r²SCAN+rVV10 run on NbBa3As3O [Pnma] finished: aa component of the lattice thermal conductivity tensor at 300 K (BTE with r2SCAN force constants) = 2.80 W m⁻¹ K⁻¹, κph(300 K) parallel to b from the Peierls–Boltzmann equation at the r²SCAN level = 2.16 W m⁻¹ K⁻¹, c-axis κ_lat at 300 K from first-principles Boltzmann transport (r²SCAN) = 1.36 W m⁻¹ K⁻¹, phonon mean free path at 50% cumulative lattice thermal conductivity at 300 K (BTE, r2SCAN) = 23.2 nm, isotopically pure average lattice thermal conductivity at 300 K (r2SCAN, BTE) = 2.12 W m⁻¹ K⁻¹, fractional four-phonon contribution to the inverse lifetime of heat-carrying phonons at 300 K from Boltzmann transport theory at the r2SCAN level = 5.7 %
r²SCAN+rVV10 run on AgHg2InTe4 [I-42m] (remark: without scattering by electrons) finished: aa component of the lattice thermal conductivity tensor at 300 K (BTE with r2SCAN force constants) = 0.68 W m⁻¹ K⁻¹, κph(300 K) parallel to b from the Peierls–Boltzmann equation at the r²SCAN level = 0.68 W m⁻¹ K⁻¹, c-axis κ_lat at 300 K from first-principles Boltzmann transport (r²SCAN) = 0.56 W m⁻¹ K⁻¹, isotopically pure average lattice thermal conductivity at 300 K (r2SCAN, BTE) = 0.64 W m⁻¹ K⁻¹, κL along the highest-κ direction at 300 K (r2SCAN, BTE) = 0.68 W m⁻¹ K⁻¹
r²SCAN+rVV10 run on SnHgAs2 [I-42d] (remark: without scattering by electrons) finished: aa component of the lattice thermal conductivity tensor at 300 K (BTE with r2SCAN force constants) = 1.01 W m⁻¹ K⁻¹, κph(300 K) parallel to b from the Peierls–Boltzmann equation at the r²SCAN level = 1.01 W m⁻¹ K⁻¹, c-axis κ_lat at 300 K from first-principles Boltzmann transport (r²SCAN) = 0.97 W m⁻¹ K⁻¹, isotopically pure average lattice thermal conductivity at 300 K (r2SCAN, BTE) = 1.00 W m⁻¹ K⁻¹, κL along the highest-κ direction at 300 K (r2SCAN, BTE) = 1.01 W m⁻¹ K⁻¹
r²SCAN run on Ga2GeO4F2 [Pnma] finished: aa component of the lattice thermal conductivity tensor at 300 K (BTE with r2SCAN force constants) = 12.68 W m⁻¹ K⁻¹, κph(300 K) parallel to b from the Peierls–Boltzmann equation at the r²SCAN level = 12.04 W m⁻¹ K⁻¹, c-axis κ_lat at 300 K from first-principles Boltzmann transport (r²SCAN) = 12.19 W m⁻¹ K⁻¹, phonon mean free path at 50% cumulative lattice thermal conductivity at 300 K (BTE, r2SCAN) = 106.5 nm, isotopically pure average lattice thermal conductivity at 300 K (r2SCAN, BTE) = 12.42 W m⁻¹ K⁻¹, fractional four-phonon contribution to the inverse lifetime of heat-carrying phonons at 300 K from Boltzmann transport theory at the r2SCAN level = 3.4 %
r²SCAN run on olivine-type ScLiSiO4 finished: aa component of the lattice thermal conductivity tensor at 300 K (BTE with r2SCAN force constants) = 3.99 W m⁻¹ K⁻¹, κph(300 K) parallel to b from the Peierls–Boltzmann equation at the r²SCAN level = 5.47 W m⁻¹ K⁻¹, c-axis κ_lat at 300 K from first-principles Boltzmann transport (r²SCAN) = 4.94 W m⁻¹ K⁻¹, phonon mean free path at 50% cumulative lattice thermal conductivity at 300 K (BTE, r2SCAN) = 25.4 nm, isotopically pure average lattice thermal conductivity at 300 K (r2SCAN, BTE) = 4.83 W m⁻¹ K⁻¹, fractional four-phonon contribution to the inverse lifetime of heat-carrying phonons at 300 K from Boltzmann transport theory at the r2SCAN level = 10.5 %
r²SCAN run on Ba3Al3N5 [P-1] finished: aa component of the lattice thermal conductivity tensor at 300 K (BTE with r2SCAN force constants) = 4.00 W m⁻¹ K⁻¹, κph(300 K) parallel to b from the Peierls–Boltzmann equation at the r²SCAN level = 4.46 W m⁻¹ K⁻¹, c-axis κ_lat at 300 K from first-principles Boltzmann transport (r²SCAN) = 4.78 W m⁻¹ K⁻¹, phonon mean free path at 50% cumulative lattice thermal conductivity at 300 K (BTE, r2SCAN) = 60.8 nm, isotopically pure average lattice thermal conductivity at 300 K (r2SCAN, BTE) = 4.37 W m⁻¹ K⁻¹, fractional four-phonon contribution to the inverse lifetime of heat-carrying phonons at 300 K from Boltzmann transport theory at the r2SCAN level = 5.0 %
r²SCAN run on SnCa3Se4 [P4/mmm] finished: aa component of the lattice thermal conductivity tensor at 300 K (BTE with r2SCAN force constants) = 3.78 W m⁻¹ K⁻¹, κph(300 K) parallel to b from the Peierls–Boltzmann equation at the r²SCAN level = 3.78 W m⁻¹ K⁻¹, c-axis κ_lat at 300 K from first-principles Boltzmann transport (r²SCAN) = 1.68 W m⁻¹ K⁻¹, phonon mean free path at 50% cumulative lattice thermal conductivity at 300 K (BTE, r2SCAN) = 8.2 nm, isotopically pure average lattice thermal conductivity at 300 K (r2SCAN, BTE) = 3.18 W m⁻¹ K⁻¹, fractional four-phonon contribution to the inverse lifetime of heat-carrying phonons at 300 K from Boltzmann transport theory at the r2SCAN level = 19.4 %
r²SCAN+rVV10 run on Ba2TeCl2 [P-3m1] finished: aa component of the lattice thermal conductivity tensor at 300 K (BTE with r2SCAN force constants) = 3.15 W m⁻¹ K⁻¹, κph(300 K) parallel to b from the Peierls–Boltzmann equation at the r²SCAN level = 3.15 W m⁻¹ K⁻¹, c-axis κ_lat at 300 K from first-principles Boltzmann transport (r²SCAN) = 3.43 W m⁻¹ K⁻¹, phonon mean free path at 50% cumulative lattice thermal conductivity at 300 K (BTE, r2SCAN) = 24.9 nm, isotopically pure average lattice thermal conductivity at 300 K (r2SCAN, BTE) = 3.28 W m⁻¹ K⁻¹, fractional four-phonon contribution to the inverse lifetime of heat-carrying phonons at 300 K from Boltzmann transport theory at the r2SCAN level = 9.7 %
r²SCAN run on CdMg2Te3 [Cc] finished: aa component of the lattice thermal conductivity tensor at 300 K (BTE with r2SCAN force constants) = 5.16 W m⁻¹ K⁻¹, κph(300 K) parallel to b from the Peierls–Boltzmann equation at the r²SCAN level = 4.73 W m⁻¹ K⁻¹, c-axis κ_lat at 300 K from first-principles Boltzmann transport (r²SCAN) = 5.35 W m⁻¹ K⁻¹, phonon mean free path at 50% cumulative lattice thermal conductivity at 300 K (BTE, r2SCAN) = 176.4 nm, isotopically pure average lattice thermal conductivity at 300 K (r2SCAN, BTE) = 5.10 W m⁻¹ K⁻¹, fractional four-phonon contribution to the inverse lifetime of heat-carrying phonons at 300 K from Boltzmann transport theory at the r2SCAN level = 16.7 %
r²SCAN run on MgTi2O10P2 [P2_1/c] finished: aa component of the lattice thermal conductivity tensor at 300 K (BTE with r2SCAN force constants) = 6.05 W m⁻¹ K⁻¹, κph(300 K) parallel to b from the Peierls–Boltzmann equation at the r²SCAN level = 5.46 W m⁻¹ K⁻¹, c-axis κ_lat at 300 K from first-principles Boltzmann transport (r²SCAN) = 5.46 W m⁻¹ K⁻¹, phonon mean free path at 50% cumulative lattice thermal conductivity at 300 K (BTE, r2SCAN) = 27.6 nm, isotopically pure average lattice thermal conductivity at 300 K (r2SCAN, BTE) = 5.83 W m⁻¹ K⁻¹, fractional four-phonon contribution to the inverse lifetime of heat-carrying phonons at 300 K from Boltzmann transport theory at the r2SCAN level = 8.0 %
r²SCAN+rVV10 run on CaGeTe2 [Pm] finished: aa component of the lattice thermal conductivity tensor at 300 K (BTE with r2SCAN force constants) = 3.71 W m⁻¹ K⁻¹, κph(300 K) parallel to b from the Peierls–Boltzmann equation at the r²SCAN level = 5.27 W m⁻¹ K⁻¹, c-axis κ_lat at 300 K from first-principles Boltzmann transport (r²SCAN) = 2.94 W m⁻¹ K⁻¹, phonon mean free path at 50% cumulative lattice thermal conductivity at 300 K (BTE, r2SCAN) = 16.3 nm, isotopically pure average lattice thermal conductivity at 300 K (r2SCAN, BTE) = 4.08 W m⁻¹ K⁻¹, fractional four-phonon contribution to the inverse lifetime of heat-carrying phonons at 300 K from Boltzmann transport theory at the r2SCAN level = 13.8 %
r²SCAN run on LuAlO3 [Pnma] finished: aa component of the lattice thermal conductivity tensor at 300 K (BTE with r2SCAN force constants) = 10.28 W m⁻¹ K⁻¹, κph(300 K) parallel to b from the Peierls–Boltzmann equation at the r²SCAN level = 11.47 W m⁻¹ K⁻¹, c-axis κ_lat at 300 K from first-principles Boltzmann transport (r²SCAN) = 11.41 W m⁻¹ K⁻¹, phonon mean free path at 50% cumulative lattice thermal conductivity at 300 K (BTE, r2SCAN) = 85.8 nm, isotopically pure average lattice thermal conductivity at 300 K (r2SCAN, BTE) = 11.09 W m⁻¹ K⁻¹, fractional four-phonon contribution to the inverse lifetime of heat-carrying phonons at 300 K from Boltzmann transport theory at the r2SCAN level = 6.3 % [experimental value: thermal conductivity 11 W/(m K) (perovskite, single crystal, 298 K, undoped, approximate average of literature data), thermal conductivity 11 W/(m K) (perovskite, 298 K, undoped, average of literature values)]
r²SCAN run on Cu2Al2TeS3 [C2] finished: aa component of the lattice thermal conductivity tensor at 300 K (BTE with r2SCAN force constants) = 6.33 W m⁻¹ K⁻¹, κph(300 K) parallel to b from the Peierls–Boltzmann equation at the r²SCAN level = 5.03 W m⁻¹ K⁻¹, c-axis κ_lat at 300 K from first-principles Boltzmann transport (r²SCAN) = 5.94 W m⁻¹ K⁻¹, phonon mean free path at 50% cumulative lattice thermal conductivity at 300 K (BTE, r2SCAN) = 165.3 nm, isotopically pure average lattice thermal conductivity at 300 K (r2SCAN, BTE) = 5.80 W m⁻¹ K⁻¹, four-phonon contribution to the total scattering rate of heat-carrying phonons at 300 K (r2SCAN) = 12.7 %
r²SCAN+D4 run on GeTeSe [P2_1/c] finished: aa component of the lattice thermal conductivity tensor at 300 K (BTE with r2SCAN force constants) = 0.41 W m⁻¹ K⁻¹, κph(300 K) parallel to b from the Peierls–Boltzmann equation at the r²SCAN level = 0.75 W m⁻¹ K⁻¹, c-axis κ_lat at 300 K from first-principles Boltzmann transport (r²SCAN) = 1.07 W m⁻¹ K⁻¹, fractional four-phonon contribution to the inverse lifetime of heat-carrying phonons at 300 K from Boltzmann transport theory at the r2SCAN level = 18.0 %, phonon mean free path at 50% cumulative lattice thermal conductivity at 300 K (BTE, r2SCAN) = 8.6 nm, isotopically pure average lattice thermal conductivity at 300 K (r2SCAN, BTE) = 0.75 W m⁻¹ K⁻¹
r²SCAN+rVV10 run on Ba2ZnSe3 [Pnma] finished: aa component of the lattice thermal conductivity tensor at 300 K (BTE with r2SCAN force constants) = 1.20 W m⁻¹ K⁻¹, κph(300 K) parallel to b from the Peierls–Boltzmann equation at the r²SCAN level = 2.15 W m⁻¹ K⁻¹, c-axis κ_lat at 300 K from first-principles Boltzmann transport (r²SCAN) = 1.22 W m⁻¹ K⁻¹, phonon mean free path at 50% cumulative lattice thermal conductivity at 300 K (BTE, r2SCAN) = 22.5 nm, isotopically pure average lattice thermal conductivity at 300 K (r2SCAN, BTE) = 1.54 W m⁻¹ K⁻¹, fractional four-phonon contribution to the inverse lifetime of heat-carrying phonons at 300 K from Boltzmann transport theory at the r2SCAN level = 6.2 %
r²SCAN run on stannite Cu2ZnGeS4 [I-42m] finished: aa component of the lattice thermal conductivity tensor at 300 K (BTE with r2SCAN force constants) = 9.61 W m⁻¹ K⁻¹, κph(300 K) parallel to b from the Peierls–Boltzmann equation at the r²SCAN level = 9.61 W m⁻¹ K⁻¹, c-axis κ_lat at 300 K from first-principles Boltzmann transport (r²SCAN) = 8.39 W m⁻¹ K⁻¹, phonon mean free path at 50% cumulative lattice thermal conductivity at 300 K (BTE, r2SCAN) = 168.4 nm, isotopically pure average lattice thermal conductivity at 300 K (r2SCAN, BTE) = 9.31 W m⁻¹ K⁻¹, four-phonon contribution to the total scattering rate of heat-carrying phonons at 300 K (r2SCAN) = 15 %
r²SCAN run on tetragonal WBaO4 finished: aa component of the lattice thermal conductivity tensor at 300 K (BTE with r2SCAN force constants) = 2.63 W m⁻¹ K⁻¹, κph(300 K) parallel to b from the Peierls–Boltzmann equation at the r²SCAN level = 2.63 W m⁻¹ K⁻¹, c-axis κ_lat at 300 K from first-principles Boltzmann transport (r²SCAN) = 2.22 W m⁻¹ K⁻¹, phonon mean free path at 50% cumulative lattice thermal conductivity at 300 K (BTE, r2SCAN) = 20.3 nm, isotopically pure average lattice thermal conductivity at 300 K (r2SCAN, BTE) = 2.50 W m⁻¹ K⁻¹, fractional four-phonon contribution to the inverse lifetime of heat-carrying phonons at 300 K from Boltzmann transport theory at the r2SCAN level = 9.6 % [experimental value: thermal conductivity 2.32 W/(m K) (in the basal plane, at 323 K, by the laser flash method, on a single crystal), thermal conductivity 2.26 W/(m K) (along c, at 323 K, by the laser flash method, on a single crystal)]
r²SCAN run on alpha-B2O3 finished: aa component of the lattice thermal conductivity tensor at 300 K (BTE with r2SCAN force constants) = 10.91 W m⁻¹ K⁻¹, κph(300 K) parallel to b from the Peierls–Boltzmann equation at the r²SCAN level = 10.91 W m⁻¹ K⁻¹, c-axis κ_lat at 300 K from first-principles Boltzmann transport (r²SCAN) = 4.97 W m⁻¹ K⁻¹, phonon mean free path at 50% cumulative lattice thermal conductivity at 300 K (BTE, r2SCAN) = 13.9 nm, isotopically pure average lattice thermal conductivity at 300 K (r2SCAN, BTE) = 9.25 W m⁻¹ K⁻¹, fractional four-phonon contribution to the inverse lifetime of heat-carrying phonons at 300 K from Boltzmann transport theory at the r2SCAN level = 13.3 % [experimental value: B2O3 (amorphous): thermal conductivity 0.58 W/(m K) (300 K)]
r²SCAN run on Y3SbO7 [Cmcm] finished: aa component of the lattice thermal conductivity tensor at 300 K (BTE with r2SCAN force constants) = 1.98 W m⁻¹ K⁻¹, κph(300 K) parallel to b from the Peierls–Boltzmann equation at the r²SCAN level = 1.83 W m⁻¹ K⁻¹, c-axis κ_lat at 300 K from first-principles Boltzmann transport (r²SCAN) = 3.10 W m⁻¹ K⁻¹, phonon mean free path at 50% cumulative lattice thermal conductivity at 300 K (BTE, r2SCAN) = 7.9 nm, isotopically pure average lattice thermal conductivity at 300 K (r2SCAN, BTE) = 2.31 W m⁻¹ K⁻¹, fractional four-phonon contribution to the inverse lifetime of heat-carrying phonons at 300 K from Boltzmann transport theory at the r2SCAN level = 21.0 %
r²SCAN+rVV10 run on ordered MgSe0.75S0.25 [R3m] finished: aa component of the lattice thermal conductivity tensor at 300 K (BTE with r2SCAN force constants) = 18.17 W m⁻¹ K⁻¹, κph(300 K) parallel to b from the Peierls–Boltzmann equation at the r²SCAN level = 18.17 W m⁻¹ K⁻¹, c-axis κ_lat at 300 K from first-principles Boltzmann transport (r²SCAN) = 12.16 W m⁻¹ K⁻¹, phonon mean free path at 50% cumulative lattice thermal conductivity at 300 K (BTE, r2SCAN) = 72.7 nm, isotopically pure average lattice thermal conductivity at 300 K (r2SCAN, BTE) = 17.29 W m⁻¹ K⁻¹, fractional four-phonon contribution to the inverse lifetime of heat-carrying phonons at 300 K from Boltzmann transport theory at the r2SCAN level = 14.4 %
r²SCAN run on CaB2C6 [Fmm2] finished: aa component of the lattice thermal conductivity tensor at 300 K (BTE with r2SCAN force constants) = 83.69 W m⁻¹ K⁻¹, κph(300 K) parallel to b from the Peierls–Boltzmann equation at the r²SCAN level = 10.13 W m⁻¹ K⁻¹, c-axis κ_lat at 300 K from first-principles Boltzmann transport (r²SCAN) = 73.22 W m⁻¹ K⁻¹, phonon mean free path at 50% cumulative lattice thermal conductivity at 300 K (BTE, r2SCAN) = 34.8 nm, isotopically pure average lattice thermal conductivity at 300 K (r2SCAN, BTE) = 62.89 W m⁻¹ K⁻¹, fractional four-phonon contribution to the inverse lifetime of heat-carrying phonons at 300 K from Boltzmann transport theory at the r2SCAN level = 4.7 %
r²SCAN run on AgCuZnSnTe4 [I-4] (remark: without scattering by electrons) finished: aa component of the lattice thermal conductivity tensor at 300 K (BTE with r2SCAN force constants) = 3.66 W m⁻¹ K⁻¹, κph(300 K) parallel to b from the Peierls–Boltzmann equation at the r²SCAN level = 3.66 W m⁻¹ K⁻¹, c-axis κ_lat at 300 K from first-principles Boltzmann transport (r²SCAN) = 3.04 W m⁻¹ K⁻¹, isotopically pure average lattice thermal conductivity at 300 K (r2SCAN, BTE) = 3.49 W m⁻¹ K⁻¹, κL along the highest-κ direction at 300 K (r2SCAN, BTE) = 3.66 W m⁻¹ K⁻¹
r²SCAN run on LuSnSbO6 [P312] finished: aa component of the lattice thermal conductivity tensor at 300 K (BTE with r2SCAN force constants) = 15.34 W m⁻¹ K⁻¹, κph(300 K) parallel to b from the Peierls–Boltzmann equation at the r²SCAN level = 15.34 W m⁻¹ K⁻¹, c-axis κ_lat at 300 K from first-principles Boltzmann transport (r²SCAN) = 12.83 W m⁻¹ K⁻¹, phonon mean free path at 50% cumulative lattice thermal conductivity at 300 K (BTE, r2SCAN) = 77.6 nm, isotopically pure average lattice thermal conductivity at 300 K (r2SCAN, BTE) = 14.63 W m⁻¹ K⁻¹, fractional four-phonon contribution to the inverse lifetime of heat-carrying phonons at 300 K from Boltzmann transport theory at the r2SCAN level = 3.4 %
r²SCAN+rVV10 run on Ba2TeBr2 [P-3m1] finished: aa component of the lattice thermal conductivity tensor at 300 K (BTE with r2SCAN force constants) = 1.62 W m⁻¹ K⁻¹, κph(300 K) parallel to b from the Peierls–Boltzmann equation at the r²SCAN level = 1.62 W m⁻¹ K⁻¹, c-axis κ_lat at 300 K from first-principles Boltzmann transport (r²SCAN) = 1.85 W m⁻¹ K⁻¹, phonon mean free path at 50% cumulative lattice thermal conductivity at 300 K (BTE, r2SCAN) = 15.0 nm, isotopically pure average lattice thermal conductivity at 300 K (r2SCAN, BTE) = 1.70 W m⁻¹ K⁻¹, fractional four-phonon contribution to the inverse lifetime of heat-carrying phonons at 300 K from Boltzmann transport theory at the r2SCAN level = 10.6 %